DFT results

## Ni3In (Pm-3m), +2% uniaxial strain along [110]
HSE06 results
computed energy band gap: 0.00 eV
lab value: unstrained Ni3In (P63/mmc): band gap = 0 eV (a metal, no gap)

## CuCd2InSe4 (Cm), +2% biaxial strain in the (010) plane, other dimensions held
HSE06 results
computed energy band gap: 0.58 eV
lab value: unstrained CuCd2InSe4 (alloy, F-43m): band gap = 1.05 eV

## Cd3Hg2Zn3S8 (P3m1)
r2SCAN results
computed energy band gap: 0.99 eV

## PbZn3S2Te2 (R3m)
PBEsol results
computed energy band gap: 0.00 eV

## TiHf2 (Cmmm)
PBEsol results
computed energy band gap: 0.00 eV

## SrMgPtSi2 (F222)
r2SCAN results
computed energy band gap: 0.00 eV

## FrLuO2 (P6_3/mmc)
LDA results
computed energy band gap: 2.34 eV

## pyrochlore cadmium pyroniobate
r2SCAN results
computed energy band gap: 2.57 eV